Calculated properties

crystal & symmetry & case & theory & result & lab value \\
\hline
pyrochlore Lu$_{2}$V$_{2}$O$_{7}$ & - & - & r2SCAN-L & density of states N(E) averaged over approximately E$_{F}$ ± 0.4 eV 0.289 states/eV per atom; spin polarisation near the Fermi level 99.24 %; highest spin moment of any atom 0.987 μ_B & ordered moment 0.95 μB (powder, for V, 5 K, SQUID saturation moment per V) \\
ordered Mg$_{0.25}$Zn$_{0.75}$ZrRh & I4mm & uniaxial strain ∥ [001]: -0.8% & optB88-vdW & density of states N(E) averaged over approximately E$_{F}$ ± 0.4 eV 0.621 states/eV per atom & - \\
Ag4SnSb & P4mm & - & WC & density of states N(E) averaged over approximately E$_{F}$ ± 0.4 eV 0.316 states/eV per atom & - \\
Ta3Ir6Cu2Au & Immm & - & r²SCAN & density of states N(E) averaged over approximately E$_{F}$ ± 0.4 eV 0.528 states/eV per atom; highest Γ-point phonon frequency of the simulation cell 201.2 cm^-1; energy of mixing ΔE$_{mix}$ (reference states: TaIr$_{2}$Cu and TaIr$_{2}$Au, both in space group I4/mmm) 1.440 meV per atom & - \\
MgLaScIn & Imm2 & - & optB86b-vdW & density of states N(E) averaged over approximately E$_{F}$ ± 0.4 eV 0.829 states/eV per atom & - \\
δ-Ni$_{2}$Al$_{3}$ & - & - & HSE06 & density of states N(E) averaged over approximately E$_{F}$ ± 0.4 eV 0.212 states/eV per atom; highest Γ-point phonon frequency of the simulation cell 380.6 cm^-1 & - \\
La$_{4}$Al$_{3}$PtGe$_{4}$ & C2 & - & PBEsol & density of states N(E) averaged over approximately E$_{F}$ ± 0.4 eV 0.475 states/eV per atom; highest Γ-point phonon frequency of the simulation cell 351.6 cm^-1; energy of mixing ΔE$_{mix}$ (reference states: LaAlGe and LaPtGe, both in space group I41md) 7.883 meV per atom & - \\
ZrAuPb & P-6m2 & lattice parameters set to ZrAuGa values & WC & density of states N(E) averaged over approximately E$_{F}$ ± 0.4 eV 0.572 states/eV per atom & - \\
TaNb2Au6Pb3 & Cmmm & on the lattice of TaNb2Au6Ga3 & SOGGA & density of states N(E) averaged over approximately E$_{F}$ ± 0.4 eV 0.460 states/eV per atom & - \\
FeS (iron(II) sulfide) & P6$_{3}$/mmc & - & LDA & density of states N(E) averaged over approximately E$_{F}$ ± 0.4 eV 1.162 states/eV per atom & - \\
Sr$_{2}$Au$_{3}$Ga & Pmm2 & - & AM05 & density of states N(E) averaged over approximately E$_{F}$ ± 0.4 eV 0.519 states/eV per atom & - \\
ordered Mg$_{1.5}$Zn$_{0.5}$CuO$_{3}$ & Pm & - & rVV10 & density of states N(E) averaged over approximately E$_{F}$ ± 0.4 eV 0.154 states/eV per atom & - \\
ZnInAl$_{3}$ & Cm & - & r²SCAN & density of states N(E) averaged over approximately E$_{F}$ ± 0.4 eV 0.376 states/eV per atom & - \\
WC-type molybdenum mononitride & P-6m2 & - & HSE12s & density of states N(E) averaged over approximately E$_{F}$ ± 0.4 eV 0.450 states/eV per atom & - \\
Ga2Al4N3As3 & Cm & - & r²SCAN & density of states N(E) averaged over approximately E$_{F}$ ± 0.4 eV 0.050 states/eV per atom & - \\
MoNb2N3 & P63/mmc & - & r²SCAN & density of states N(E) averaged over approximately E$_{F}$ ± 0.4 eV 0.363 states/eV per atom & - \\
ordered Ta$_{0.5}$Nb$_{0.5}$Ge$_{0.5}$Si$_{1.5}$ & P4mm & - & r²SCAN & density of states N(E) averaged over approximately E$_{F}$ ± 0.4 eV 0.279 states/eV per atom; highest Γ-point phonon frequency of the simulation cell 339.9 cm^-1 & - \\
NbW$_{3}$S$_{8}$ & C2/m & - & rVV10 & density of states N(E) averaged over approximately E$_{F}$ ± 0.4 eV 0.444 states/eV per atom; G$_{H}$ 30.91 GPa; VRH Young's modulus 76.89 GPa; highest Γ-point phonon frequency of the simulation cell 375.1 cm^-1; Poisson's ratio (Hill) 0.244 & - \\
MoAs & P-6m2 & - & LDA & density of states N(E) averaged over approximately E$_{F}$ ± 0.4 eV 0.465 states/eV per atom & - \\
ordered ScNbSn$_{0.25}$Ge$_{0.75}$ & I4mm & - & PBEsol & density of states N(E) averaged over approximately E$_{F}$ ± 0.4 eV 0.779 states/eV per atom; highest Γ-point phonon frequency of the simulation cell 267.1 cm^-1 & - \\
Hf$_{2}$TaV$_{3}$N$_{6}$ & R32 & - & PBEsol & density of states N(E) averaged over approximately E$_{F}$ ± 0.4 eV 0.432 states/eV per atom; G$_{H}$ 171.2 GPa; VRH Young's modulus 434.1 GPa; elastic stiffness constant C$_{11}$ 547.4 GPa; elastic stiffness constant C$_{12}$ 184.0 GPa; elastic stiffness constant C$_{13}$ 175.7 GPa & - \\
LaFeC & P4/nmm & - & BEEF-vdW & density of states N(E) averaged over approximately E$_{F}$ ± 0.4 eV 1.063 states/eV per atom & - \\
BaPt$_{2}$Au$_{3}$ & Cmmm & - & PBEsol & density of states N(E) averaged over approximately E$_{F}$ ± 0.4 eV 0.361 states/eV per atom; G$_{H}$ 52.43 GPa; VRH Young's modulus 138.9 GPa; highest Γ-point phonon frequency of the simulation cell 189.8 cm^-1; energy of mixing ΔE$_{mix}$ (reference states: BaPt$_{5}$ and BaAu$_{5}$, both in space group P6/mmm) -36.43 meV per atom; Poisson's ratio (Hill) 0.324 & - \\
ordered TiW$_{0.5}$Mo$_{0.5}$SSe$_{3}$ & Pmm2 & under biaxial strain of -2% in the (010) plane & HSE06+D3(BJ) & density of states N(E) averaged over approximately E$_{F}$ ± 0.4 eV 0.295 states/eV per atom; elastic strain energy 11.34 meV per atom; mean in-plane stress (negative in compression) -4.893 GPa & - \\
cubic SRO & - & - & r²SCAN & density of states N(E) averaged over approximately E$_{F}$ ± 0.4 eV 0.273 states/eV per atom; spin polarisation near the Fermi level -55.92 %; highest Γ-point phonon frequency of the simulation cell 710.2 cm^-1; highest spin moment of any atom 1.268 μ_B & SrRuO3 (perovskite, Pnma): ordered moment 1.4 μB (for Ru, neutron diffraction) \\
Ta$_{3}$NiPt & Fmm2 & - & r²SCAN & density of states N(E) averaged over approximately E$_{F}$ ± 0.4 eV 0.738 states/eV per atom; highest Γ-point phonon frequency of the simulation cell 207.8 cm^-1; energy of mixing ΔE$_{mix}$ (reference states: Ta$_{3}$Ni$_{2}$ and Ta$_{3}$Pt$_{2}$, both in space group I4/mmm) -11.64 meV per atom & - \\
Pd2InGa & Cmmm & - & LDA & density of states N(E) averaged over approximately E$_{F}$ ± 0.4 eV 0.377 states/eV per atom & - \\
Ti4Ru & R-3m & - & HISS & density of states N(E) averaged over approximately E$_{F}$ ± 0.4 eV 0.456 states/eV per atom; G$_{H}$ 93.69 GPa; VRH Young's modulus 237.1 GPa; elastic stiffness constant C$_{11}$ 288.0 GPa; elastic stiffness constant C$_{12}$ 105.8 GPa; elastic stiffness constant C$_{13}$ 90.19 GPa & - \\
Ag$_{8}$CuNi & Cmmm & - & HSE12s & density of states N(E) averaged over approximately E$_{F}$ ± 0.4 eV 0.248 states/eV per atom & - \\
MgIn5O8 & F-43m & - & r2SCAN-L & density of states N(E) averaged over approximately E$_{F}$ ± 0.4 eV 0.081 states/eV per atom & - \\
Ni$_{4}$Au & C2/m & - & PBEsol+SOC & density of states N(E) averaged over approximately E$_{F}$ ± 0.4 eV 1.464 states/eV per atom; highest spin moment of any atom 0.664 μ_B; largest single-atom μ$_{orb}$ (magnitude) 0.057 μ_B & - \\
Mg$_{3}$La$_{3}$Cu$_{2}$AuZn$_{3}$ & Imm2 & - & HSE06 & density of states N(E) averaged over approximately E$_{F}$ ± 0.4 eV 0.466 states/eV per atom; energy of mixing ΔE$_{mix}$ (reference states: MgLaCuZn and MgLaAuZn, both in space group F-43m) 2.427 meV per atom & - \\